First-principles data

| compound | space group | functional | remark | result | experiment |
|---|---|---|---|---|---|
| hexagonal HfPdGa(30$\bar{3}$2) surface | P$\bar{6}$2m | r2SCAN meta-GGA | - | γ$_{surf}$ 1.77 J m⁻² | - |
| tetragonal NaZnAs | P4/nmm | r2SCANh | - | calculated band-gap energy 1.44 eV | - |
| CdSnSbP | Cc | r2SCAN+rVV10 | - | ρ 5.41 g/cm3; decomposition energy (negative if stable) 20 meV atom⁻¹; atomization energy per atom 2.86 eV/atom | - |
| half-Heusler LiAlSi | - | HSE06 hybrid DFT | - | calculated band-gap energy 0.48 eV | - |
| 4H-carborundum(11$\bar{2}$0) surface | - | r2SCAN meta-GGA | - | γ$_{surf}$ 3.04 J m⁻² | SiC (hexagonal, P63mc): mean surface energy 3 J/m² |
| hexagonal HoMgCu | P$\bar{6}$2m | r2SCAN meta-GGA | 4f moments left out | magnetic moment per atom 0.00 μB per atom | - |
| monoclinic Hg$_{7}$CdZn$_{24}$S$_{32}$ | Cm | r2SCANh | - | calculated band-gap energy 2.46 eV | - |
| KZn(HPO4)(H2PO4)·H2O | P-1 | r2SCAN+rVV10 | - | shear modulus G 15 GPa; Young's modulus 39 GPa | - |
| InGa3Se4 | Pm | the study of doping limits (r2SCAN+rVV10, against HSE06's band edges) | - | p-type doping limit above the VBM -0.58 eV | - |
| orthorhombic Mg$_{2}$ZnSeS$_{2}$ | Cmc2$_{1}$ | HSE06 hybrid DFT | - | calculated smallest direct gap 3.86 eV; bandgap calculated with spin–orbit coupling (SOC) 3.79 eV | - |
| Sr-åkermanite (Sr2MgSi2O7) | P-421m | r2SCAN meta-GGA | - | calculated band-gap energy 5.26 eV | optical gap 7.29 eV (powder, 10 K, host exciton peak in synchrotron VUV excitation spectrum) |
| hexagonal Hf$_{3}$Ti$_{2}$Sb$_{3}$(11$\bar{2}$0) surface | P6$_{3}$/mcm | r2SCAN meta-GGA | - | work function φ 4.29 eV | - |
| tetragonal KMgP | P4/nmm | evGW0 | - | calculated band-gap energy 3.15 eV | - |
| α-manganese(II) molybdate | - | r2SCAN meta-GGA | - | average volume per atom 14.1 Å³ per atom | volume 14.23 Å³/atom (diffraction) |
| trigonal rubidium hexafluorogermanate(01$\bar{1}$1) surface | - | r2SCAN meta-GGA | - | γ$_{surf}$ 0.22 J m⁻² | - |
| rhombohedral Bi$_{6}$WO$_{12}$(11$\bar{2}$0) surface | R$\bar{3}$ | r2SCAN meta-GGA | - | γ$_{surf}$ 0.29 J m⁻² | - |